Computed values

Calculations on cubic TiCaO$_{3}$ (Pm$\bar{3}$m, #221) (at p = 8 GPa) with PET-OMAD-S (machine-learned potential) (remark: without LO-TO splitting) yield an ω$_{max}$(Γ) of 631 cm^-1.
Calculations on AlGaAsSb (P3m1, #156) with PW91 (remark: doubtful: it includes the strain energy of another functional's geometry) yield a formation enthalpy of -0.3 eV atom⁻¹.
With PET-OMAD-S (machine-learned potential), we obtain for SnPbS$_{2}$ (R$\bar{3}$m, #166) (in the PbSnSe$_{2}$ lattice) a lowest ω$_{opt}$(Γ) (< 0 if imaginary) of -84.63 cm^-1.
Calculations on TaSbO5 (Pm) with PBE0@PBE yield a calculated smallest direct gap of 4.104 eV.
With GGA-PBE, we obtain for NbHf$_{5}$C$_{3}$N$_{3}$ (P3m1, #156) (ε$_{biax}$ = +0.5% in the (0001) plane) a mean atomic volume of 12 Å^3/atom.
With GGA-PBEsol, we obtain for Pb$_{3}$S$_{2}$Se (Immm, #71) (+1.5% axial strain along [100] at fixed cross-section) a strain energy E$_{s}$ of 1.799 meV atom⁻¹ and an applied uniaxial stress (σ > 0 for tension) of 1.424 GPa.
With GGA-PBEsol, we obtain for Ta2TiVC4 (Pmmm) (-0.8% biaxial strain in the (010) plane) a unit-cell edge length a of 3.050 Å, a lattice parameter b of 4.355 Å, a lattice parameter c of 6.105 Å, a calculated density of 10.42 g/cm³, a ⟨d$_{NN}$⟩ of 2.152 Å and a shortest C–X distance (X in the first shell) of 2.145 Å.
With GGA-PBEsol, we obtain for CdZnTe2 (P-4m2) a mean atomic volume of 31 Å^3/atom.
Calculations on TiZr$_{2}$HfO$_{8}$ (P2, #3) (+1.5% [010]/[001] shear strain) with r²SCAN yield a ⟨d$_{NN}$⟩ of 2.005 Å, a shortest Hf–X distance (X in the first shell) of 2.019 Å and a largest Hf–ligand distance in the first coordination shell of 2.148 Å.
With SevenNet-l3i5 (machine-learned potential), we obtain for RbLaHf2S6 (P4/mmm) a mean atomic volume of 24 Å^3/atom.
Calculations on CdSiO$_{3}$ (C2/m, #12) with GGA-PBEsol yield an average of the 6 shortest interatomic distances from the Si site of 1.835 Å.
Calculations on GaIn$_{2}$Sb$_{3}$ (P3m1, #156) with MACE-MPA-0 (machine-learned potential) yield a lowest ω$_{opt}$(Γ) (< 0 if imaginary) of 33.88 cm^-1.
Calculations on Ba (I4/mmm, #139) with PET-OMat-S (machine-learned potential) yield a mean atomic volume of 64 Å^3/atom. Experiment gives Ba (Im-3m) a volume of 63.44 Å³/atom (300 K, diffraction).
With GGA-PBE, we obtain for CoMnV$_{2}$As$_{2}$ (R3m, #160) (remark: without LO-TO splitting) an ω$_{max}$(Γ) of 332 cm^-1.
With MACE-MPA-0 (machine-learned potential), we obtain for Al$_{5}$Ga$_{5}$C$_{6}$As$_{2}$ (P3m1, #156) a mean atomic volume of 14 Å^3/atom.
With rigid-ion Morse (force field), we obtain for ordered Mg$_{0.5}$Zn$_{0.5}$O (Pmc2$_{1}$, #26) (ε_[100] = +2%, uniaxial) a strain energy E$_{s}$ of 1.235 meV atom⁻¹ and an applied uniaxial stress (σ > 0 for tension) of 1.647 GPa.
With GGA-PBE, we obtain for MoReO$_{6}$ (P4mm, #99) a density of states within about 0.2 eV of the Fermi energy of 0.168 states/eV per atom.
With PET-OMat-S (machine-learned potential), we obtain for Ba2HfZrTe6 (P-3m1) (at 3 GPa) a mean atomic volume of 32 Å^3/atom.
With GGA-PBE, we obtain for Ba2LaTaO6 (R-3) (+2% biaxial strain in the (0001) plane, other dimensions held) a calculated smallest direct gap of 3.692 eV.
With GGA-PBEsol, we obtain for Ag$_{2}$MgGeTe$_{4}$ (I$\bar{4}$, #82) (-2.4% equibiaxial strain in (001), other strain components zero) a strain energy E$_{s}$ of 11.67 meV atom⁻¹ and a mean in-plane stress σ$_{∥}$ (positive = tensile) of -2.590 GPa.
With GGA-PBE, we obtain for ScAlBN3 (P3m1) a m$_{h}$* (harmonic average over directions) of 1.362 mₑ.
With GGA-PBEsol, we obtain for NiNaKF$_{4}$ (I4mm, #107) (ε_[110] = +2%, uniaxial) an average lateral strain of -0.661 %.
Calculations on Sn$_{4}$CuAg$_{11}$ (Amm2, #38) (ε$_{biax}$ = +0.8% in the (001) plane) with PET-OMat-S (machine-learned potential) yield a strain energy E$_{s}$ of 0.548 meV atom⁻¹ and a mean in-plane stress σ$_{∥}$ (positive = tensile) of 0.541 GPa.
With HSE06@PBE, we obtain for AlGa$_{4}$InAs$_{6}$ (P3m1, #156) (ε_[0001] = -1%, uniaxial) a calculated smallest direct gap of 1.035 eV.
With r²SCAN, we obtain for MnSrSbF (P4/nmm, #129) (ε$_{biax}$ = +1.5% in the (001) plane) a maximum site-projected spin moment of 4.120 Bohr magnetons, a strain energy E$_{s}$ of 2.174 meV atom⁻¹ and a mean in-plane stress σ$_{∥}$ (positive = tensile) of 1.113 GPa.
With r²SCAN, we obtain for B1 GeC a mean atomic volume of 10 Å^3/atom.
Calculations on SnGe2Se3 (C2/m) (+0.75% biaxial strain in the (010) plane) with DFT-LDA yield a calculated smallest direct gap of 0.386 eV.
Calculations on Ca4Pd4NiAs5 (Cmcm) with GGA-PBE yield a net magnetization of 0.0 μB per atom.
Calculations on Ge2Bi2Te5 (Cm) (-0.8% biaxial strain in the (001) plane) with GGA-PBE yield a strain energy E$_{s}$ of 1.221 meV atom⁻¹ and a mean in-plane stress σ$_{∥}$ (positive = tensile) of -0.660 GPa.
With GGA-PBE, we obtain for B2 LaMg (ε$_{biax}$ = -3% in the (001) plane) (remark: without LO-TO splitting) an ω$_{max}$(Γ) of 200 cm^-1.
With PW91, we obtain for AlTi$_{6}$SiC$_{4}$ (P$\bar{6}$m2, #187) (remark: doubtful: it includes the strain energy of another functional's geometry) a formation enthalpy of -0.9 eV atom⁻¹.
With GGA-PBE, we obtain for InGaN2 (P3m1) (+2% uniaxial strain along [11-20]) a unit-cell edge length a of 3.398 Å, a lattice parameter c of 16.62 Å, a calculated density of 6.287 g/cm³, a ⟨d$_{NN}$⟩ of 2.030 Å, a shortest Ga–X distance (X in the first shell) of 1.949 Å and a largest Ga–ligand distance in the first coordination shell of 2.069 Å.